DFT results

DFT (r2SCAN) run on trigonal C1 Sn1 Ta1 Zr1 [P-3m1, trigonal] finished: unit-cell parameter a = 3.327 Å, c-axis lattice parameter = 14.09 Å, theoretical density = 9.912 g/cc, mean nearest-neighbour (NN) spacing = 2.435 Å
DFT (r2SCAN) run on Cs2PoI6 [Fm-3m] finished: unit-cell parameter a = 12.00 Å, theoretical density = 4.750 g/cc, mean nearest-neighbour (NN) spacing = 3.284 Å, min. I–1NN distance = 3.010 Å, maximum first-shell I–neighbour separation r_max = 3.010 Å [experimental value: a = 11.79 Å (diffraction)]
DFT (r2SCAN) run on Fe3Co2Ni [P-3m1] finished: unit-cell parameter a = 4.015 Å, c-axis lattice parameter = 4.914 Å, theoretical density = 8.328 g/cc, mean nearest-neighbour (NN) spacing = 2.449 Å
HSE06+D3 run on orthorhombic C1 Te2 [Pbcn, orthorhombic] finished: unit-cell parameter a = 6.621 Å, b = 8.574 Å, c-axis lattice parameter = 8.172 Å, theoretical density = 3.826 g/cc, mean nearest-neighbour (NN) spacing = 1.895 Å, min. C–1NN distance = 1.895 Å
DFT (r2SCAN) run on trigonal Al1 Re8 Ti3 [P3m1, trigonal], +1.5% biaxial strain in the (0001) plane finished: unit-cell parameter a = 5.225 Å, c-axis lattice parameter = 8.255 Å, theoretical density = 14.12 g/cc, mean nearest-neighbour (NN) spacing = 2.667 Å, min. Al–1NN distance = 2.969 Å, maximum first-shell Al–neighbour separation r_max = 3.186 Å
DFT (r2SCAN) run on tetragonal Ga1 Ge1 Mn1 [P4/nmm, tetragonal], spins ferromagnetic finished: unit-cell parameter a = 4.020 Å, c-axis lattice parameter = 5.905 Å, theoretical density = 6.867 g/cc, mean nearest-neighbour (NN) spacing = 2.527 Å [experimental value: Ga1 Ge1 Mn1 (Cu2Sb type, P4/nmm): a = 3.963, c = 5.895 Å]
HSE06+D3 run on triclinic C6H6In2F2Se4 [P-1, triclinic], at 1 GPa finished: unit-cell parameter a = 6.400 Å, b = 6.507 Å, c-axis lattice parameter = 8.493 Å, theoretical density = 3.450 g/cc, mean nearest-neighbour (NN) spacing = 1.431 Å
DFT (PBEsol) run on tetragonal Cu1 Ni6 Rh1 [P4/mmm, tetragonal] finished: unit-cell parameter a = 3.530 Å, c-axis lattice parameter = 7.031 Å, theoretical density = 9.831 g/cc, mean nearest-neighbour (NN) spacing = 2.475 Å
r2SCAN+D3(BJ) run on ZrSn3S5Te3 [P3m1], at 0.5 GPa finished: unit-cell parameter a = 3.792 Å, c-axis lattice parameter = 24.90 Å, theoretical density = 5.305 g/cc, mean nearest-neighbour (NN) spacing = 2.671 Å, min. Zr–1NN distance = 2.549 Å, maximum first-shell Zr–neighbour separation r_max = 2.549 Å
DFT (PBEsol) run on rhombohedral ordered Fe3Sn0.5Si0.5 [R-3m, rhombohedral] finished: unit-cell parameter a = 4.038 Å, c-axis lattice parameter = 19.91 Å, theoretical density = 8.541 g/cc, mean nearest-neighbour (NN) spacing = 2.360 Å
DFT (r2SCAN) run on trigonal ordered Mg0.5Zn0.5Se [P3m1, trigonal] finished: unit-cell parameter a = 4.097 Å, c-axis lattice parameter = 20.16 Å, theoretical density = 4.209 g/cc, mean nearest-neighbour (NN) spacing = 2.489 Å, min. Mg–1NN distance = 2.530 Å, maximum first-shell Mg–neighbour separation r_max = 2.576 Å
r2SCAN+D3(BJ) run on triclinic C6H11NO5 [P1, triclinic] finished: unit-cell parameter a = 5.390 Å, b = 5.789 Å, c-axis lattice parameter = 6.504 Å, theoretical density = 1.616 g/cc, mean nearest-neighbour (NN) spacing = 1.078 Å
DFT (r2SCAN) run on tetragonal Ag2 In1 Sb1 Se4 [I-4m2, tetragonal], -0.5% biaxial strain in the (001) plane finished: unit-cell parameter a = 5.627 Å, c-axis lattice parameter = 11.60 Å, theoretical density = 6.946 g/cc, mean nearest-neighbour (NN) spacing = 2.809 Å, min. Ag–1NN distance = 2.814 Å, maximum first-shell Ag–neighbour separation r_max = 3.001 Å
r2SCAN+D3(BJ) run on 1T-TiS2 [P-3m1], -2% uniaxial strain along [0001] finished: unit-cell parameter a = 3.408 Å, c-axis lattice parameter = 5.571 Å, theoretical density = 3.319 g/cc, mean nearest-neighbour (NN) spacing = 2.414 Å, min. S–1NN distance = 2.414 Å, maximum first-shell S–neighbour separation r_max = 2.414 Å [experimental value: unstrained TiS2 (P-3m1): a = 3.407, c = 5.696 Å; unstrained TiS2 (hexagonal, P-3m1): density 3.22 g/cm³]
DFT (r2SCAN) run on Sc3SbIn2F14 [Imm2], at 5 GPa finished: unit-cell parameter a = 6.586 Å, b = 8.176 Å, c-axis lattice parameter = 10.64 Å, theoretical density = 4.361 g/cc, mean nearest-neighbour (NN) spacing = 2.130 Å, min. F–1NN distance = 1.970 Å
r2SCAN+D3(BJ) run on CdI2-type HfTe2, -3.6% biaxial strain in the (0001) plane finished: unit-cell parameter a = 3.822 Å, c-axis lattice parameter = 6.879 Å, theoretical density = 8.274 g/cc, mean nearest-neighbour (NN) spacing = 2.852 Å, min. Hf–1NN distance = 2.852 Å, maximum first-shell Hf–neighbour separation r_max = 2.852 Å [experimental value: unstrained HfTe2 (octahedral, P-3m1): a = 3.949, c = 6.651 Å (metal-rich sample)]